Calculated properties

When Cd3IrO6 in R-3 is calculated with r2SCAN, the shear modulus is 36 GPa and the Young's modulus is 99 GPa.
We ran r2SCAN on Fe4Be23B4 in R-3m and found that its shear modulus is 149 GPa and its Young's modulus is 344 GPa.
We ran r2SCAN on the W-Cr-Pt compound W3CrPt8 in Pmmm and found that its shear modulus is 135 GPa and its Young's modulus is 349 GPa.
We ran r2SCAN on CrB2 (chromium boride) in P63/mmc and found that its shear modulus is 216 GPa and its Young's modulus is 500 GPa. Experiment gives CrB2 (P6/mmm) a shear modulus of 175 GPa (single crystal, 300 K, rectangular parallelepiped resonance) and a Young's modulus of 540 GPa.
We ran r2SCAN on YSr2SbO6 in P21/c and found that its shear modulus is 78 GPa and its Young's modulus is 198 GPa.
We ran r2SCAN+rVV10 on AgFe2SnC2O4F12 in C2/m and found that its shear modulus is 21 GPa and its Young's modulus is 55 GPa.
We ran PBEsol on AcVGe3 (actinium vanadium germanide) in P63/mmc and found that its shear modulus is 74 GPa and its Young's modulus is 180 GPa.
We ran r2SCAN on Be3SiB2 in P42/nmc and found that its shear modulus is 193 GPa and its Young's modulus is 416 GPa.
When the Ta-Rh-Cu compound TaRhCu in Imm2 is calculated with r2SCAN, the shear modulus is 76 GPa and the Young's modulus is 206 GPa.
We ran r2SCAN+U on Sc2Ti3IrO12 in P2/c and found that its shear modulus is 85 GPa and its Young's modulus is 225 GPa.
When NbCo in Pm-3m is calculated with r2SCAN, the shear modulus is 83.1 GPa and the Young's modulus is 219 GPa.
We ran r2SCAN on the Ta-V-Ni-Ga compound Ta2VNi6Ga3 in Immm and found that its shear modulus is 50 GPa and its Young's modulus is 140 GPa.
When the Mn-Fe-Al compound MnFeAl10 in P312 is calculated with r2SCAN, the shear modulus is 62 GPa and the Young's modulus is 152 GPa.
When InOsO4 (indium osmium oxide) in P2/c is calculated with r2SCAN, the shear modulus is 75 GPa and the Young's modulus is 200 GPa.
When ScF3 (scandium fluoride) in Pnna is calculated with r2SCAN, the shear modulus is 8 GPa and the Young's modulus is 22 GPa.
We ran r2SCAN+U on CoInO3 in P63mc and found that its shear modulus is 75 GPa and its Young's modulus is 197 GPa.